DFT results

Within AM05, rock-salt AgBr in Fm-3m (+1% biaxial strain in the (111) plane, other dimensions held) is found to have a lowest optical phonon at the zone centre (negative if imaginary) of 75.57 cm⁻¹. Within GGA-PBE, Cd2GeMgO4 in Amm2 (remark: doubtful: the gap is so narrow that the bands may be inverted) is found to have a hole mass (harmonic mean over directions) of 0.975 m_e. ZrCr2N3 in Immm was studied in GGA-PBE, where its density equals 6.493 g/cm³, its mean distance to the nearest neighbour equals 2.091 Å, its lattice constant a equals 3.083 Å, its lattice constant b equals 4.355 Å, its lattice constant c equals 9.038 Å and its mean distance from the Cr site to its 6 nearest neighbours equals 2.134 Å. Within PET-OMAD-S (machine-learned potential), BiSbSe4Sn in I-4m2 is found to have a formation energy of -0.27 eV per atom. CaFeO2 in P4/mmm was studied in GGA-PBEsol, where its density of states within about 0.2 eV of the Fermi level equals 0.455 states/eV per atom, its mean Fermi velocity equals 3.777 10⁵ m/s, its spin polarisation near the Fermi level equals -56.73 %, its shear modulus (Hill average) equals 84.48 GPa, its Young's modulus (Hill average) equals 207.8 GPa and its elastic constant C11 equals 316.2 GPa. Ga4In4SSe6Te in Amm2 (+2% [010] uniaxial strain, lateral dimensions fixed) was studied in GGA-PBE, where its mean distance to the nearest neighbour equals 2.633 Å, its shortest distance from S to its first shell of neighbours equals 2.332 Å and its longest distance from S to its first shell of neighbours equals 2.332 Å. Within RPBE, AgBiO3 in R-3 (-2.4% biaxial strain in the (0001) plane) (remark: doubtful) is found to have a density of states within about 0.2 eV of the Fermi level of 0.193 states/eV per atom. Within GGA-PBEsol, A15 Nb3Pt in Pm-3n (+2% uniaxial deformation along [110]) is found to have a volume of 17.0 Å³ per atom. As measured, unstrained Nb3Pt (Pm-3n) has a volume of 17.16 Å³/atom (diffraction). YAP (AlO3Y) was studied in GGA-PBE, where its formation energy equals -3.30 eV per atom. When it is measured, the formation enthalpy is -1813.4 kJ/mol (perovskite, 298 K). Within r²SCAN+D3(BJ), CdHgTe2 in P-4m2 is found to have a volume of 34.6 Å³ per atom. Within GFN1-xTB (tight binding), MoS4Zr in P-6m2 (remark: doubtful: it relaxed to a cell whose proportions differ from the given one's by over 8%) is found to have a volume of 19.5 Å³ per atom. B2 RuZr in Pm-3m (at 2 GPa) was studied in WC, where its density of states within about 0.2 eV of the Fermi level equals 0.304 states/eV per atom. Within PBE+D3(BJ), InVAs2I2 in Cm is found to have a volume of 27.6 Å³ per atom. Within PET-OMAD-S+D3(BJ) (machine-learned potential), Ag2BaS2 in P-3m1 is found to have a volume of 21.9 Å³ per atom. When Ag2BaS2 (P-3m1) is measured, the volume is 23.97 Å³/atom (diffraction). Within HSE03, MoSeTe in P-6m2 (+2.4% biaxial strain in (0001), no Poisson relaxation) is found to have a calculated band gap of 0.54 eV. Al2Ni in Immm was studied in r2SCAN meta-GGA, where its volume equals 13.0 Å³ per atom. Within PET-MAD-S 1.6 (machine-learned potential), cubic perovskite RbZnF3 in Pm-3m (remark: without LO-TO splitting) is found to have a highest zone-center phonon frequency of 376 cm⁻¹. CsCdI2Br in Pmmm (-1.2% uniaxial strain along [010]) was studied in HSE06@PBE, where its calculated band gap equals 2.24 eV. Within HSEsol, a freestanding sheet of HfSe2 is found to have a calculated smallest direct gap of 2.235 eV. wurtzite AlN (+2% biaxial strain in (0001), no Poisson relaxation) was studied in GGA-PBEsol, where its lowest optical phonon at the zone centre (negative if imaginary) equals 240.3 cm⁻¹ and its mean electronic relative permittivity equals 4.645. In the lab, unstrained AlN (P63mc) shows an electronic permittivity of 4.6. Within GGA-PBEsol, In3LuMgTl3 in P-4m2 (biaxially strained by +0.5% in the (001) plane) is found to have a strain normal to the (001) plane of -0.879 %. SnSi5 in I-4m2 (-3.6% uniaxial strain along [100]) was studied in GFN1-xTB (tight binding), where its energy relative to the unstrained cell equals 10.68 meV/atom and its uniaxial stress, positive in tension equals -4.050 GPa. Within GGA-PBEsol, I2Li4Se2Sr in P4/mmm (-2% uniaxial deformation along [110]) is found to have a hole mass (harmonic mean over directions) of 0.659 m_e, an energy relative to the unstrained cell of 1.561 meV/atom and a uniaxial stress, positive in tension of -0.920 GPa. Ge2Si2TiZr in F222 (biaxially strained by -1.5% in the (001) plane) was studied in GGA-PBEsol, where its density of states within about 0.2 eV of the Fermi level equals 0.363 states/eV per atom, its energy relative to the unstrained cell equals 6.963 meV/atom and its mean in-plane stress, positive in tension equals -4.750 GPa. SrTiO3 in P4mm was studied in GGA-PBEsol, where its calculated band gap equals 1.89 eV. In the lab, SrTiO3 (perovskite) shows a band gap of 3.2 eV (indirect, approximate). Within GGA-PBE, antiperovskite NSbSr3 is found to have a volume of 28.4 Å³ per atom. Fe2Pd3Pt2 in I4/mmm was studied in r2SCAN meta-GGA (remark: doubtful: it includes the strain energy of another functional's geometry), where its formation energy equals -0.14 eV per atom. Pt2S6Sn in P-3m1 (biaxially strained by +2% in the (0001) plane) was studied in PET-OMat-S+D3(BJ) (machine-learned potential), where its energy relative to the unstrained cell equals 8.818 meV/atom and its mean in-plane stress, positive in tension equals 3.671 GPa. CdMgO4Pb2 in P4mm was studied in rev-vdW-DF2, where its formation energy equals -1.46 eV per atom. Cd5MgS3Te3 in Pm (+3.6% biaxial strain in (001), no Poisson relaxation) was studied in GGA-PBE, where its mean in-plane stress, positive in tension equals 3.050 GPa. Within GGA-PBE, P4Si3 in P63/m (at 1 GPa) is found to have a lattice constant a of 9.740 Å, a lattice constant c of 3.663 Å, a density of 2.297 g/cm³, a mean distance to the nearest neighbour of 2.246 Å, a shortest distance from Si to its first shell of neighbours of 2.243 Å and a longest distance from Si to its first shell of neighbours of 2.254 Å. Within MACE-MPA-0 (machine-learned potential), FeGa4 in Im-3m is found to have a volume of 16.7 Å³ per atom.